DFT results

Task: estimate the RS-DDH result for MgZn2O3 (I-4m2) (-2% biaxial strain in the (001) plane).
Answer: calculated Eg^dir 3.796 eV
In experiments on MgZn2O3 (alloy, P63mc), the band gap is 3.99 eV (film, optical transmission).

Task: estimate the LC-ωPBE result for AgSc2AsSe2 (I-4m2).
Answer: calculated Eg^dir 7.260 eV

Q: What does HISS+SOC give for CdHg2ZnTe4 (P-4m2)?
A: The calculated Eg^dir is 0.827 eV.

Task: estimate the hybrid DFT (HSE06) result for orthorhombic AsGa3Sb2 (Cmc21, #36).
Answer: calculated Eg^dir 0.527 eV

Q: What does hybrid DFT (HSE06) give for hexagonal Na3Sb (P63/mmc) (at 2 GPa)?
A: The calculated Eg^dir is 1.241 eV.
In the lab, Na3Sb (hexagonal, P63/mmc) shows a band gap of 1.1 eV (n-type photocathode).

Q: What does hybrid DFT (HSE06) give for orthorhombic AsCuS2 (Pnma, #62) (at the lattice parameters of CuSbS2)?
A: The calculated Eg^dir is 0.602 eV.

Task: estimate the hybrid DFT (HSE06) result for Ga3BN2P2 (P-4m2).
Answer: calculated Eg^dir 1.083 eV

Q: What does CAM-B3LYP+SOC give for tetragonal ordered Ba0.25Ca0.75Te (P4/mmm, #123)?
A: The calculated Eg^dir is 4.578 eV, the arithmetic mean of the Voigt and Reuss shear moduli is 22.91 GPa, the modulus of elasticity (Hill average) is 56.63 GPa, the elastic tensor component C11 is 63.99 GPa, the elastic tensor component C12 is 28.04 GPa and the elastic tensor component C13 is 14.50 GPa.

Task: estimate the HSE12s result for AlBNP (Pmc21) (+2% biaxial strain in the (001) plane).
Answer: calculated Eg^dir 1.560 eV

Task: estimate the hybrid DFT (HSE06) result for rhombohedral ordered In0.4Ga0.2Al0.4As (R3m, #160) (at the lattice parameters of In2GaAl2P5).
Answer: calculated Eg^dir 1.518 eV

Task: estimate the hybrid DFT (HSE06) result for Cd3Zn2Se4Te (Cm) (at 2 GPa).
Answer: calculated Eg^dir 1.625 eV

Task: estimate the hybrid DFT (HSE06) result for tetragonal ordered Sn0.125Ge0.75Si0.125 (I-4, #82) (+3% (001) biaxial strain).
Answer: calculated Eg^dir 0.227 eV, energy relative to the unstrained structure 17.59 meV/atom and average in-plane stress (σxx + σyy)/2 (tensile > 0) 4.069 GPa